Computed values

| crystal | space group | system | measured | theory | remark | result |
|---|---|---|---|---|---|---|
| AcP | Fm-3m, cubic | temperature: 300 | - | r2SCAN+rVV10 | - | r2SCAN Boltzmann-transport lattice thermal conductivity κ_l along the best-conducting direction at 300 K 12.68 W/m-K; direction-averaged phonon thermal conductivity of the isotopically pure crystal at 300 K from the Boltzmann transport equation with r2SCAN 12.68 W/m-K; 4ph scattering rate Γ_4ph normalised by the total rate for heat-carrying modes at 300 K (BTE with r2SCAN force constants) 11.0 %; cutoff MFP giving half of the total lattice thermal conductivity at 300 K by the BTE with the r2SCAN meta-GGA 126.9 nm; a-axis lattice thermal conductivity at 300 K (r2SCAN, phonon BTE) 12.68 W/m-K; κ_L along b at 300 K (r2SCAN, phonon BTE) 12.68 W/m-K |
| InCrS3 | R-3, rhombohedral | temperature: 300 | - | r²SCAN | without scattering by spins | r2SCAN Boltzmann-transport lattice thermal conductivity κ_l along the best-conducting direction at 300 K 5.29 W/m-K; direction-averaged phonon thermal conductivity of the isotopically pure crystal at 300 K from the Boltzmann transport equation with r2SCAN 4.97 W/m-K; a-axis lattice thermal conductivity at 300 K (r2SCAN, phonon BTE) 4.78 W/m-K; κ_L along b at 300 K (r2SCAN, phonon BTE) 4.78 W/m-K; c-axis lattice thermal conductivity at 300 K from the Boltzmann transport equation with r2SCAN 5.29 W/m-K |
| calcite-type ScBO3 | R-3c, rhombohedral | temperature: 300 | thermal conductivity 23 W/(m K) (along c, 300 K, absolute steady-state longitudinal heat flow) | r²SCAN | - | r2SCAN Boltzmann-transport lattice thermal conductivity κ_l along the best-conducting direction at 300 K 18.30 W/m-K; direction-averaged phonon thermal conductivity of the isotopically pure crystal at 300 K from the Boltzmann transport equation with r2SCAN 18.10 W/m-K; 4ph scattering rate Γ_4ph normalised by the total rate for heat-carrying modes at 300 K (BTE with r2SCAN force constants) 4.9 %; cutoff MFP giving half of the total lattice thermal conductivity at 300 K by the BTE with the r2SCAN meta-GGA 32.7 nm; a-axis lattice thermal conductivity at 300 K (r2SCAN, phonon BTE) 18.30 W/m-K; κ_L along b at 300 K (r2SCAN, phonon BTE) 18.30 W/m-K |
| NaCu3TiSe4 | Cm, monoclinic | - | - | r²SCAN | - | r2SCAN Boltzmann-transport lattice thermal conductivity κ_l along the best-conducting direction at 300 K 1.78 W/m-K |
| BeTe | P63mc | - | - | r2SCAN+rVV10 | - | r2SCAN Boltzmann-transport lattice thermal conductivity κ_l along the best-conducting direction at 300 K 62.25 W/m-K |
| Be4Si2CN4 | I-4m2, tetragonal | temperature: 300 | - | r2SCAN+rVV10 | - | r2SCAN Boltzmann-transport lattice thermal conductivity κ_l along the best-conducting direction at 300 K 44.94 W/m-K; direction-averaged phonon thermal conductivity of the isotopically pure crystal at 300 K from the Boltzmann transport equation with r2SCAN 35.07 W/m-K; 4ph scattering rate Γ_4ph normalised by the total rate for heat-carrying modes at 300 K (BTE with r2SCAN force constants) 7.6 %; cutoff MFP giving half of the total lattice thermal conductivity at 300 K by the BTE with the r2SCAN meta-GGA 25.2 nm; a-axis lattice thermal conductivity at 300 K (r2SCAN, phonon BTE) 44.94 W/m-K; κ_L along b at 300 K (r2SCAN, phonon BTE) 44.94 W/m-K |
| ZnAl2SiN4 | I-42m, tetragonal | temperature: 300, grain: 20 | - | r²SCAN | - | r2SCAN Boltzmann-transport lattice thermal conductivity κ_l along the best-conducting direction at 300 K 72.42 W/m-K; direction-averaged phonon thermal conductivity of the isotopically pure crystal at 300 K from the Boltzmann transport equation with r2SCAN 74.26 W/m-K; 4ph scattering rate Γ_4ph normalised by the total rate for heat-carrying modes at 300 K (BTE with r2SCAN force constants) 2.3 %; cutoff MFP giving half of the total lattice thermal conductivity at 300 K by the BTE with the r2SCAN meta-GGA 350.0 nm; a-axis lattice thermal conductivity at 300 K (r2SCAN, phonon BTE) 69.64 W/m-K; κ_L along b at 300 K (r2SCAN, phonon BTE) 69.64 W/m-K |
| SmHfZr4GeNbO16 | P1 | - | - | r²SCAN | - | r2SCAN Boltzmann-transport lattice thermal conductivity κ_l along the best-conducting direction at 300 K 2.62 W/m-K |
| LiAl3Sb2Te2 | P-4m2 | temperature: 300 | - | r2SCAN+rVV10 | - | r2SCAN Boltzmann-transport lattice thermal conductivity κ_l along the best-conducting direction at 300 K 17.88 W/m-K; direction-averaged phonon thermal conductivity of the isotopically pure crystal at 300 K from the Boltzmann transport equation with r2SCAN 14.71 W/m-K; 4ph scattering rate Γ_4ph normalised by the total rate for heat-carrying modes at 300 K (BTE with r2SCAN force constants) 19.3 %; cutoff MFP giving half of the total lattice thermal conductivity at 300 K by the BTE with the r2SCAN meta-GGA 79.3 nm; a-axis lattice thermal conductivity at 300 K (r2SCAN, phonon BTE) 17.88 W/m-K; κ_L along b at 300 K (r2SCAN, phonon BTE) 17.88 W/m-K |
| α-Zn3(PO4)2 | - | - | - | r²SCAN | - | r2SCAN Boltzmann-transport lattice thermal conductivity κ_l along the best-conducting direction at 300 K 2.59 W/m-K |
| CoCrO3 | R-3, rhombohedral | temperature: 300 | - | r²SCAN | without scattering by spins | r2SCAN Boltzmann-transport lattice thermal conductivity κ_l along the best-conducting direction at 300 K 66.35 W/m-K; direction-averaged phonon thermal conductivity of the isotopically pure crystal at 300 K from the Boltzmann transport equation with r2SCAN 60.01 W/m-K; a-axis lattice thermal conductivity at 300 K (r2SCAN, phonon BTE) 56.02 W/m-K; κ_L along b at 300 K (r2SCAN, phonon BTE) 56.02 W/m-K; c-axis lattice thermal conductivity at 300 K from the Boltzmann transport equation with r2SCAN 66.35 W/m-K |
| Cs8In27Sb19 | R3, rhombohedral | temperature: 300 | - | r2SCAN+rVV10 | - | r2SCAN Boltzmann-transport lattice thermal conductivity κ_l along the best-conducting direction at 300 K 0.70 W/m-K; direction-averaged phonon thermal conductivity of the isotopically pure crystal at 300 K from the Boltzmann transport equation with r2SCAN 0.69 W/m-K; 4ph scattering rate Γ_4ph normalised by the total rate for heat-carrying modes at 300 K (BTE with r2SCAN force constants) 9.1 %; cutoff MFP giving half of the total lattice thermal conductivity at 300 K by the BTE with the r2SCAN meta-GGA 53.2 nm; a-axis lattice thermal conductivity at 300 K (r2SCAN, phonon BTE) 0.68 W/m-K; κ_L along b at 300 K (r2SCAN, phonon BTE) 0.68 W/m-K |
| CuBe2AlTe4 | I-42m | temperature: 300 | - | r2SCAN+rVV10 | - | r2SCAN Boltzmann-transport lattice thermal conductivity κ_l along the best-conducting direction at 300 K 19.37 W/m-K; direction-averaged phonon thermal conductivity of the isotopically pure crystal at 300 K from the Boltzmann transport equation with r2SCAN 20.10 W/m-K; 4ph scattering rate Γ_4ph normalised by the total rate for heat-carrying modes at 300 K (BTE with r2SCAN force constants) 11.0 %; cutoff MFP giving half of the total lattice thermal conductivity at 300 K by the BTE with the r2SCAN meta-GGA 174.1 nm; a-axis lattice thermal conductivity at 300 K (r2SCAN, phonon BTE) 19.37 W/m-K; κ_L along b at 300 K (r2SCAN, phonon BTE) 19.37 W/m-K |
| Co4Sn3Sb6S3 | R-3, rhombohedral | temperature: 300 | - | r²SCAN | - | r2SCAN Boltzmann-transport lattice thermal conductivity κ_l along the best-conducting direction at 300 K 1.96 W/m-K; direction-averaged phonon thermal conductivity of the isotopically pure crystal at 300 K from the Boltzmann transport equation with r2SCAN 1.68 W/m-K; 4ph scattering rate Γ_4ph normalised by the total rate for heat-carrying modes at 300 K (BTE with r2SCAN force constants) 19.1 %; cutoff MFP giving half of the total lattice thermal conductivity at 300 K by the BTE with the r2SCAN meta-GGA 37.2 nm; a-axis lattice thermal conductivity at 300 K (r2SCAN, phonon BTE) 1.52 W/m-K; κ_L along b at 300 K (r2SCAN, phonon BTE) 1.52 W/m-K |
| Zn16SnP12 | C2/c, monoclinic | temperature: 300 | - | r²SCAN | - | r2SCAN Boltzmann-transport lattice thermal conductivity κ_l along the best-conducting direction at 300 K 1.06 W/m-K; direction-averaged phonon thermal conductivity of the isotopically pure crystal at 300 K from the Boltzmann transport equation with r2SCAN 0.91 W/m-K; 4ph scattering rate Γ_4ph normalised by the total rate for heat-carrying modes at 300 K (BTE with r2SCAN force constants) 32.6 %; cutoff MFP giving half of the total lattice thermal conductivity at 300 K by the BTE with the r2SCAN meta-GGA 5.2 nm; a-axis lattice thermal conductivity at 300 K (r2SCAN, phonon BTE) 0.98 W/m-K; κ_L along b at 300 K (r2SCAN, phonon BTE) 1.06 W/m-K |
| TlNbSe3 | P21/c | temperature: 300 | - | r2SCAN+rVV10 | - | r2SCAN Boltzmann-transport lattice thermal conductivity κ_l along the best-conducting direction at 300 K 1.48 W/m-K; direction-averaged phonon thermal conductivity of the isotopically pure crystal at 300 K from the Boltzmann transport equation with r2SCAN 0.76 W/m-K; 4ph scattering rate Γ_4ph normalised by the total rate for heat-carrying modes at 300 K (BTE with r2SCAN force constants) 15.0 %; cutoff MFP giving half of the total lattice thermal conductivity at 300 K by the BTE with the r2SCAN meta-GGA 2.9 nm; a-axis lattice thermal conductivity at 300 K (r2SCAN, phonon BTE) 1.48 W/m-K; κ_L along b at 300 K (r2SCAN, phonon BTE) 0.36 W/m-K |
| CsNaSn2Sb2 | R3m, rhombohedral | - | - | r2SCAN+rVV10 | - | r2SCAN Boltzmann-transport lattice thermal conductivity κ_l along the best-conducting direction at 300 K 1.21 W/m-K |
| PtTiO4 | Pnma, orthorhombic | temperature: 300 | - | r²SCAN | - | r2SCAN Boltzmann-transport lattice thermal conductivity κ_l along the best-conducting direction at 300 K 21.60 W/m-K; direction-averaged phonon thermal conductivity of the isotopically pure crystal at 300 K from the Boltzmann transport equation with r2SCAN 10.20 W/m-K; 4ph scattering rate Γ_4ph normalised by the total rate for heat-carrying modes at 300 K (BTE with r2SCAN force constants) 12.0 %; cutoff MFP giving half of the total lattice thermal conductivity at 300 K by the BTE with the r2SCAN meta-GGA 47.1 nm; a-axis lattice thermal conductivity at 300 K (r2SCAN, phonon BTE) 7.12 W/m-K; κ_L along b at 300 K (r2SCAN, phonon BTE) 21.60 W/m-K |
| ZrGeO4 | I4_1/amd, tetragonal | temperature: 300 | - | r²SCAN | - | r2SCAN Boltzmann-transport lattice thermal conductivity κ_l along the best-conducting direction at 300 K 15.48 W/m-K; direction-averaged phonon thermal conductivity of the isotopically pure crystal at 300 K from the Boltzmann transport equation with r2SCAN 14.05 W/m-K; 4ph scattering rate Γ_4ph normalised by the total rate for heat-carrying modes at 300 K (BTE with r2SCAN force constants) 5.0 %; cutoff MFP giving half of the total lattice thermal conductivity at 300 K by the BTE with the r2SCAN meta-GGA 35.3 nm; a-axis lattice thermal conductivity at 300 K (r2SCAN, phonon BTE) 13.01 W/m-K; κ_L along b at 300 K (r2SCAN, phonon BTE) 13.01 W/m-K |
| orthorhombic SiS2 | Ibam, orthorhombic | - | - | r2SCAN+rVV10 | - | r2SCAN Boltzmann-transport lattice thermal conductivity κ_l along the best-conducting direction at 300 K 35.25 W/m-K |
| CsRbTlAsTe3 | P2_13, cubic | temperature: 300 | - | r2SCAN+rVV10 | - | r2SCAN Boltzmann-transport lattice thermal conductivity κ_l along the best-conducting direction at 300 K 0.22 W/m-K; direction-averaged phonon thermal conductivity of the isotopically pure crystal at 300 K from the Boltzmann transport equation with r2SCAN 0.22 W/m-K; 4ph scattering rate Γ_4ph normalised by the total rate for heat-carrying modes at 300 K (BTE with r2SCAN force constants) 10.5 %; cutoff MFP giving half of the total lattice thermal conductivity at 300 K by the BTE with the r2SCAN meta-GGA 6.9 nm; a-axis lattice thermal conductivity at 300 K (r2SCAN, phonon BTE) 0.22 W/m-K; κ_L along b at 300 K (r2SCAN, phonon BTE) 0.22 W/m-K |
| Be6SiO8 | Pmn2_1, orthorhombic | - | - | r²SCAN | - | r2SCAN Boltzmann-transport lattice thermal conductivity κ_l along the best-conducting direction at 300 K 108.01 W/m-K |
| CsKSb | Pnma, orthorhombic | - | - | r2SCAN+rVV10 | - | r2SCAN Boltzmann-transport lattice thermal conductivity κ_l along the best-conducting direction at 300 K 0.47 W/m-K |
| Cs3YSb2 | Ibam, orthorhombic | temperature: 300 | - | r²SCAN | - | r2SCAN Boltzmann-transport lattice thermal conductivity κ_l along the best-conducting direction at 300 K 0.67 W/m-K; direction-averaged phonon thermal conductivity of the isotopically pure crystal at 300 K from the Boltzmann transport equation with r2SCAN 0.47 W/m-K; 4ph scattering rate Γ_4ph normalised by the total rate for heat-carrying modes at 300 K (BTE with r2SCAN force constants) 14.6 %; cutoff MFP giving half of the total lattice thermal conductivity at 300 K by the BTE with the r2SCAN meta-GGA 9.0 nm; a-axis lattice thermal conductivity at 300 K (r2SCAN, phonon BTE) 0.37 W/m-K; κ_L along b at 300 K (r2SCAN, phonon BTE) 0.37 W/m-K |
| MgAlAsSe | R3m, rhombohedral | temperature: 300, grain: 20 | - | r²SCAN | - | r2SCAN Boltzmann-transport lattice thermal conductivity κ_l along the best-conducting direction at 300 K 33.12 W/m-K; direction-averaged phonon thermal conductivity of the isotopically pure crystal at 300 K from the Boltzmann transport equation with r2SCAN 31.63 W/m-K; 4ph scattering rate Γ_4ph normalised by the total rate for heat-carrying modes at 300 K (BTE with r2SCAN force constants) 14.4 %; cutoff MFP giving half of the total lattice thermal conductivity at 300 K by the BTE with the r2SCAN meta-GGA 109.5 nm; a-axis lattice thermal conductivity at 300 K (r2SCAN, phonon BTE) 33.12 W/m-K; κ_L along b at 300 K (r2SCAN, phonon BTE) 33.12 W/m-K |
| MgGe(BO3)2 | R-3, rhombohedral | temperature: 300 | - | r²SCAN | - | r2SCAN Boltzmann-transport lattice thermal conductivity κ_l along the best-conducting direction at 300 K 21.76 W/m-K; direction-averaged phonon thermal conductivity of the isotopically pure crystal at 300 K from the Boltzmann transport equation with r2SCAN 19.72 W/m-K; 4ph scattering rate Γ_4ph normalised by the total rate for heat-carrying modes at 300 K (BTE with r2SCAN force constants) 2.9 %; cutoff MFP giving half of the total lattice thermal conductivity at 300 K by the BTE with the r2SCAN meta-GGA 40.3 nm; a-axis lattice thermal conductivity at 300 K (r2SCAN, phonon BTE) 21.76 W/m-K; κ_L along b at 300 K (r2SCAN, phonon BTE) 21.76 W/m-K |
| HgTe6 | C2, monoclinic | - | - | r2SCAN+rVV10 | - | r2SCAN Boltzmann-transport lattice thermal conductivity κ_l along the best-conducting direction at 300 K 0.69 W/m-K |
| AgZn2InTe4 | I-42m, tetragonal | temperature: 300 | - | r2SCAN+rVV10 | - | r2SCAN Boltzmann-transport lattice thermal conductivity κ_l along the best-conducting direction at 300 K 3.85 W/m-K; direction-averaged phonon thermal conductivity of the isotopically pure crystal at 300 K from the Boltzmann transport equation with r2SCAN 3.70 W/m-K; 4ph scattering rate Γ_4ph normalised by the total rate for heat-carrying modes at 300 K (BTE with r2SCAN force constants) 22.9 %; cutoff MFP giving half of the total lattice thermal conductivity at 300 K by the BTE with the r2SCAN meta-GGA 99.7 nm; a-axis lattice thermal conductivity at 300 K (r2SCAN, phonon BTE) 3.85 W/m-K; κ_L along b at 300 K (r2SCAN, phonon BTE) 3.85 W/m-K |
| MgZnS2 | I-42d, tetragonal | temperature: 300 | - | r²SCAN | - | r2SCAN Boltzmann-transport lattice thermal conductivity κ_l along the best-conducting direction at 300 K 15.43 W/m-K; direction-averaged phonon thermal conductivity of the isotopically pure crystal at 300 K from the Boltzmann transport equation with r2SCAN 15.22 W/m-K; 4ph scattering rate Γ_4ph normalised by the total rate for heat-carrying modes at 300 K (BTE with r2SCAN force constants) 8.7 %; cutoff MFP giving half of the total lattice thermal conductivity at 300 K by the BTE with the r2SCAN meta-GGA 214.0 nm; a-axis lattice thermal conductivity at 300 K (r2SCAN, phonon BTE) 14.39 W/m-K; κ_L along b at 300 K (r2SCAN, phonon BTE) 14.39 W/m-K |
| OsAsS | P2_1, monoclinic | - | - | r2SCAN+rVV10 | - | r2SCAN Boltzmann-transport lattice thermal conductivity κ_l along the best-conducting direction at 300 K 38.77 W/m-K |
| BaCd2Sb2 | Pnma, orthorhombic | temperature: 300 | - | r2SCAN+rVV10 | - | r2SCAN Boltzmann-transport lattice thermal conductivity κ_l along the best-conducting direction at 300 K 1.08 W/m-K; direction-averaged phonon thermal conductivity of the isotopically pure crystal at 300 K from the Boltzmann transport equation with r2SCAN 0.74 W/m-K; 4ph scattering rate Γ_4ph normalised by the total rate for heat-carrying modes at 300 K (BTE with r2SCAN force constants) 10.3 %; cutoff MFP giving half of the total lattice thermal conductivity at 300 K by the BTE with the r2SCAN meta-GGA 9.3 nm; a-axis lattice thermal conductivity at 300 K (r2SCAN, phonon BTE) 0.53 W/m-K; κ_L along b at 300 K (r2SCAN, phonon BTE) 1.08 W/m-K |
| scheelite-type PbWO4 | I4_1/a, tetragonal | temperature: 300 | - | r²SCAN | - | r2SCAN Boltzmann-transport lattice thermal conductivity κ_l along the best-conducting direction at 300 K 1.44 W/m-K; direction-averaged phonon thermal conductivity of the isotopically pure crystal at 300 K from the Boltzmann transport equation with r2SCAN 1.42 W/m-K; 4ph scattering rate Γ_4ph normalised by the total rate for heat-carrying modes at 300 K (BTE with r2SCAN force constants) 16.8 %; cutoff MFP giving half of the total lattice thermal conductivity at 300 K by the BTE with the r2SCAN meta-GGA 3.1 nm; a-axis lattice thermal conductivity at 300 K (r2SCAN, phonon BTE) 1.44 W/m-K; κ_L along b at 300 K (r2SCAN, phonon BTE) 1.44 W/m-K |